compound, space group, case, theory, result, measured
tetragonal TiSiO4, No. 109, at 3 GPa, PBE, theoretical band gap Eg 1.57 eV, -
Al, Fm-3m, -, PBE, mean atomic volume 16.5 Å³/atom, volume = 16.60 Å³/atom (diffraction)